Calculated properties

When Sr$_2$Ni$_6$Sn (C2/m, monoclinic) (under uniaxial strain of -0.5% in the [100] direction) is calculated with HSE06, the mean atomic volume is 16.7 Å3/atom.

When CaTi$_2$In$_4$ (I4/mmm, tetragonal) is calculated with LDA, the mean atomic volume is 20.6 Å3/atom.

We ran SCAN on GeSiO4 (P-421m) (-0.8% biaxial strain in the (001) plane) and found that its mean atomic volume is 8.5 Å3/atom.

When Ag$_2$AlGaSe$_4$ (I-4, tetragonal) (biaxially strained by +0.8% in the (001) plane) is calculated with r²SCAN, the mean atomic volume is 24.8 Å3/atom.

When YCuO$_3$ (R-3c, rhombohedral) is calculated with PBEsol, the mean atomic volume is 10.5 Å3/atom.

We ran HSE06 on TaP (I4$_1$md, tetragonal) (under uniaxial strain of -2% in the [001] direction) and found that its mean atomic volume is 15.4 Å3/atom.

When AsO$_2$ (Pmna, orthorhombic) (P = 3 GPa) is calculated with rev-vdW-DF2, the mean atomic volume is 13.0 Å3/atom. Experimentally, AsO2 (Pnma) at ambient pressure has a volume of 13.63 Å³/atom (diffraction).

We ran r²SCAN+rVV10 on W$_3$Pt$_2$Ni (P4/mmm, tetragonal) and found that its mean atomic volume is 14.4 Å3/atom.

We ran MS0 on Nb3MoRu2 (P4/mmm) and found that its mean atomic volume is 16.0 Å3/atom.

When Ag (Im-3m) (+3.6% uniaxial strain along [001]) is calculated with MACE-MPA-0 (machine-learned potential), the mean atomic volume is 18.2 Å3/atom. As measured, unstrained Ag (Fm-3m) has a volume of 17.05 Å³/atom (293 K, diffraction).

We ran r²SCAN on In$_2$ZnSiO$_4$ (C2/m, monoclinic) (biaxially strained by +1.5% in the (001) plane) and found that its mean atomic volume is 12.3 Å3/atom.

We ran MACE-MPA-0 (machine-learned potential) on Fe7Co5PtNi (P4mm) (at 20 GPa) and found that its mean atomic volume is 11.0 Å3/atom.

When V$_2$CoNiSi$_2$ (P-4m2, tetragonal) (biaxially strained by -0.5% in the (001) plane) is calculated with MACE-MPA-0 (machine-learned potential), the mean atomic volume is 13.6 Å3/atom.

We ran SevenNet-0 (machine-learned potential) on MgZnSe$_2$ (I-42d, tetragonal) and found that its mean atomic volume is 25.3 Å3/atom.

We ran PBEsol on MgHg$_5$Te$_6$ (P3m1, trigonal) (under uniaxial strain of +0.5% in the [11-20] direction) and found that its mean atomic volume is 34.5 Å3/atom.

When PdAu$_2$Zn$_5$ (I4/mmm, tetragonal) is calculated with PBEsol, the mean atomic volume is 14.6 Å3/atom.

When AgCd2GaS4 (Pmn21) (-3% biaxial strain in the (001) plane) is calculated with MACE-MPA-0 (machine-learned potential), the mean atomic volume is 23.4 Å3/atom. Experimentally, unstrained AgCd2GaS4 (Pmn21) has a volume of 23.30 Å³/atom (293 K, diffraction).

When Cd$_4$HgSTe$_4$ (R3m, rhombohedral) is calculated with HISS, the mean atomic volume is 32.7 Å3/atom.

We ran TM on ZnAl$_2$B$_6$ (P6/mmm, hexagonal) (P6/mmm ordering, 42% unlike pairs) and found that its mean atomic volume is 8.5 Å3/atom.

When Sn$_4$Si$_3$ (R3m, rhombohedral) (biaxially strained by -1% in the (0001) plane) is calculated with PBEsol, the mean atomic volume is 27.6 Å3/atom.

We ran GFN1-xTB (tight binding) on CoTi$_2$S$_4$ (C2/m, monoclinic) (remark: doubtful: it relaxed to a cell whose proportions differ from the given one's by over 8%) and found that its mean atomic volume is 15.4 Å3/atom.

We ran r²SCAN on Cd$_2$Zn$_2$SSe$_3$ (R3m, rhombohedral) and found that its mean atomic volume is 24.9 Å3/atom.

We ran PBEsol on MoCrPt$_6$ (P4/mmm, tetragonal) and found that its mean atomic volume is 14.8 Å3/atom.

We ran r²SCAN on L1₂-ordered Pt$_3$Ag and found that its mean atomic volume is 15.7 Å3/atom. Experimentally, it has a volume of 14.83 Å³/atom (diffraction).

When PbHgS$_2$ (C2/m, monoclinic) is calculated with r²SCAN, the mean atomic volume is 23.8 Å3/atom.

When Ti4AuAsO2 (P-6m2) is calculated with r²SCAN, the mean atomic volume is 13.3 Å3/atom.

We ran PBEsol on CuCo$_4$Ni$_3$ (C2/m, monoclinic) and found that its mean atomic volume is 10.5 Å3/atom.

When Y$_4$AuHg (P4/mmm, tetragonal) is calculated with MACE-MPA-0 (machine-learned potential), the mean atomic volume is 27.9 Å3/atom.

When GeBr$_3$ (R-3, rhombohedral) is calculated with PBEsol+D3, the mean atomic volume is 31.8 Å3/atom.

When CaIn$_2$Bi$_2$ (P6$_3$/mmc, hexagonal) is calculated with HSE06, the mean atomic volume is 34.4 Å3/atom.

When ZrCdMg$_2$ (P4/mmm, tetragonal) is calculated with PBEsol, the mean atomic volume is 20.8 Å3/atom.

We ran HSE06 on Al$_2$SSe$_2$ (I4$_1$md, tetragonal) and found that its mean atomic volume is 27.4 Å3/atom.